DFT results

- 3C-silicon carbide [F-43m], uniaxially strained by +2% along [001], zero transverse strain: GW (G0W0 from LDA) calculated band gap 2.19 eV; vs lab value: unstrained SiC (3C, F-43m): band gap = 2.39 eV
- AlGa2PAs2 [I-4m2]: HSE06@PBE calculated band gap 2.10 eV
- Ge2N2O [Cmc21], -1.2% biaxial strain in the (100) plane: HSE06@PBE calculated band gap 4.13 eV
- α-germanium selenide, +0.75% [001] uniaxial strain: r2SCAN+rVV10 calculated band gap 1.01 eV; vs lab value: unstrained GeSe (orthorhombic, Pnma): band gap = 1.1 eV (indirect)
- InAlSb2 [P3m1], +1% biaxial strain in the (0001) plane: r2SCAN meta-GGA calculated band gap 0.74 eV
- baddeleyite-type titanium dioxide: DFT-LDA calculated band gap 2.16 eV; vs lab value: TiO2 (anatase, I41/amd): band gap = 3.2 eV (bulk value)
- ZrHfN2 [P4/mmm]: r2SCAN meta-GGA calculated band gap 0.00 eV
- CdS (cadmium sulfide) [P63/mmc], (11-20) biaxial strain, ε = +3%: GW (G0W0 from PBE) calculated band gap 0.84 eV; vs lab value: unstrained CdS (wurtzite, P63mc): band gap = 2.45 eV (direct)
- MgSnN2 (magnesium tin nitride) [P3m1]: HSE06 hybrid DFT calculated band gap 0.74 eV; vs lab value: MgSnN2 (alloy, Fm-3m): band gap = 2.3 eV
- Ga2PAs [P3m1], +1.6% uniaxial strain along [0001]: HSE06@PBE calculated band gap 1.62 eV; vs lab value: unstrained Ga2PAs (alloy, F-43m): band gap = 2.0 eV (300 K)
- SnWS3Se [P3m1]: HSE03 calculated band gap 0.24 eV
- rock-salt SrS [Fm-3m]: GW (G0W0 from PBE) calculated band gap 4.05 eV; vs lab value: band gap = 4.1 eV (298 K)
- SnGe3Te4 [C2/m], -1.2% [100] uniaxial strain: r2SCAN meta-GGA (remark: doubtful: the gap is so narrow that the bands may be crossed or inverted) calculated band gap 0.11 eV
- SnFe6LiGe3 [R3m], -2.4% biaxial (0001) strain at constant perpendicular cell length: DFT (PBEsol) calculated band gap 0.00 eV
- TaNbW4 [F-43m]: WC calculated band gap 0.00 eV
- Ge3N4 [I-43d]: HSE06@PBE calculated band gap 3.32 eV